Calculated properties

compound	space group	method	V/N [Å³/atom]	experimental value
PbO2	I4/m	r2SCAN	17.7	PbO2 (P42/mnm): volume = 13.88 Å³/atom (diffraction)